DFT results

Task: estimate the LDA result for SrAl2SnO6 (I-42m).
Answer: directional harmonic mean hole mass ⟨1/mh*⟩⁻¹ 1.162 m_0

Task: estimate the r2SCAN result for Co2Pt3Si10 (I4/mmm) (at p = 4.5 GPa).
Answer: density of states within about 0.4 eV of the Fermi energy 0.156 states/eV per atom

Task: estimate the PBE result for SmPd2Al2 (I4/mmm) (on the lattice of SmPd2Ga2).
Answer: mean nearest-neighbour distance 2.671 Å and average distance from the Al site to its 5 nearest neighbors 2.558 Å

Q: What does HSE06 give for CrI2 (P2_1) (+1.5% (010) biaxial strain)?
A: The max. atomic spin moment ms is 3.820 μ_B.
Experiment gives unstrained CrI2 (Cmc21) an ordered moment of 2.95 μB (for Cr, 8 K, time-of-flight neutron powder diffraction).

Q: What does r2SCAN give for Nb2TiVO8 (Cm)?
A: The density of states within about 0.4 eV of the Fermi energy is 0.219 states/eV per atom, the spin polarisation of the electronic states near the Fermi level is 46.93 % and the max. atomic spin moment ms is 1.494 μ_B.

Q: What does PET-MAD-S 1.6 (machine-learned potential) give for InGaAlN3 (Cm) (uniaxially strained by +2.4% along [100], zero transverse strain)?
A: The E(ε) − E(0) is 6.823 meV per atom and the applied uniaxial stress (σ > 0 for tension) is 7.339 GPa.

Q: What does PBEsol give for Ti3MoN2 (Imm2) (uniaxially strained by +1.5% along [001])?
A: The volume per atom is 12.3 Å3/atom.

Task: estimate the CHGNet 0.3.0 (machine-learned potential) result for HfZrMo2O8 (C222).
Answer: volume per atom 14.1 Å3/atom

Q: What does GFN1-xTB (tight binding) give for Ga3AlN4 (P3m1) ((0001) biaxial strain, ε∥ = +3%, ε⊥ = 0) (remark: without LO-TO splitting)?
A: The top zone-centre optical mode is 494 cm⁻¹.

Q: What does LDA give for L11 NiCu (-1% (0001) biaxial strain) (remark: doubtful)?
A: The magnetic moment per atom is 0.00 Bohr magnetons per atom.

Task: estimate the MACE-MPA-0 (machine-learned potential) result for Pd4In5Ga3 (P-43m) (remark: without LO-TO splitting).
Answer: top zone-centre optical mode 175 cm⁻¹

Q: What does r2SCAN give for BaPd2Sb2 (P4/mmm) (+1% (001) biaxial strain)?
A: The volume per atom is 26.1 Å3/atom.

Task: estimate the PBE+D3(BJ) result for NbWSe4 (P-6m2) (-3.6% (0001) biaxial strain) (remark: without LO-TO splitting).
Answer: top zone-centre optical mode 332 cm⁻¹

Q: What does PBE give for InGe (I-4m2) (cell parameters taken from PbGe)?
A: The calculated energy gap is 0.00 eV.

Q: What does r²SCAN+D3(BJ)-ATM give for TaReS3Te (P3m1)?
A: The density of states within about 0.2 eV of the Fermi energy is 0.704 states/eV per atom.

Task: estimate the Stillinger-Weber (force field) result for zinc-blende ZnS (uniaxially strained by -0.8% along [001]) (remark: without LO-TO splitting).
Answer: top zone-centre optical mode 475 cm⁻¹
Experimentally, unstrained ZnS (F-43m) has a highest zone-centre phonon of 278 cm⁻¹ (at 16 K, by Raman scattering).

Q: What does r2SCAN give for LaHfNO2 (Pmma)?
A: The ρ_calc is 8.622 g/cm^3, the mean nearest-neighbour distance is 2.149 Å, the unit cell dimension a is 5.924 Å, the cell parameter along the b axis is 3.973 Å, the c-axis length is 5.948 Å and the average distance from the Hf site to its 6 nearest neighbors is 2.078 Å.

Task: estimate the PET-OMat-S (machine-learned potential) result for TaCo7 (P4/mmm) (remark: without LO-TO splitting).
Answer: top zone-centre optical mode 246 cm⁻¹

Q: What does PBE give for RuCoIrPdSi8 (Pmm2)?
A: The density of states within about 0.4 eV of the Fermi energy is 0.318 states/eV per atom.

Q: What does PET-OMAD-S (machine-learned potential) give for Se (C2/m) (at p = 1 GPa) (remark: doubtful: it includes the strain energy of another functional's geometry)?
A: The enthalpy relative to the P3221 phase is 80.02 meV per atom.

Task: estimate the PBEsol result for Be4CdS5 (I-4m2).
Answer: volume per atom 16.0 Å3/atom

Q: What does PBEsol give for Ru2NF2Cl (Pmmm)?
A: The density of states within about 0.2 eV of the Fermi energy is 0.530 states/eV per atom.

Task: estimate the CHGNet 0.3.0 (machine-learned potential) result for RhPt (P4/mmm) (-0.8% (110) biaxial strain).
Answer: volume per atom 14.9 Å3/atom

Task: estimate the PBE result for K2CoTiO4 (Pmm2) (at p = 12 GPa) (remark: doubtful).
Answer: density of states within about 0.2 eV of the Fermi energy 0.169 states/eV per atom, spin polarisation of the electronic states near the Fermi level 0.18 % and max. atomic spin moment ms 0.231 μ_B

Task: estimate the PBEsol result for corundum-type Ti2O3 (R-3c) (+3% biaxial strain in the (0001) plane).
Answer: unit cell dimension a 5.196 Å, c-axis length 13.45 Å, ρ_calc 4.554 g/cm^3, mean nearest-neighbour distance 2.026 Å, distance from oxygen to the closest atom in its first coordination shell 2.026 Å and longest O bond length in the first coordination shell 2.072 Å
Experiment gives unstrained Ti2O3 (corundum, R-3c) a = 5.149, c = 13.642 Å (298 K) and a density of 4.574 g/cm³ (298 K, X-ray diffraction).

Q: What does HSE06@PBE give for a 2D sheet of Sb2S3 (+4.8% uniaxial strain along the shortest lattice vector)?
A: The calculated energy gap is 0.84 eV.

Task: estimate the PBEsol result for C2GeSi5 (Cm).
Answer: ΔHf 0.43 eV atom⁻¹

Q: What does rev-vdW-DF2 give for monoclinic MnSb2S4?
A: The volume per atom is 22.7 Å3/atom.
In the lab, MnSb2S4 (Pnma) shows a volume of 22.45 Å³/atom (diffraction).

Task: estimate the r²SCAN0 result for TiSnO4 (Pnc2).
Answer: calculated smallest direct gap 5.520 eV

Task: estimate the PET-OMat-S (machine-learned potential) result for SnSi3Ge4 (Cm) (-1.5% (100) biaxial strain).
Answer: E(ε) − E(0) 5.262 meV per atom and average in-plane normal stress (+ tensile, − compressive) -2.407 GPa

Task: estimate the PBE result for GeSi2O6 (C2) (+1.5% (010) biaxial strain) (remark: doubtful).
Answer: directional harmonic mean hole mass ⟨1/mh*⟩⁻¹ 3.637 m_0

Task: estimate the MACE-MPA-0 (machine-learned potential) result for YLuAl2O6 (P-3m1) (-3.6% (0001) biaxial strain).
Answer: lowest q = 0 optical phonon frequency ν_opt (minus sign if imaginary) 92.84 cm⁻¹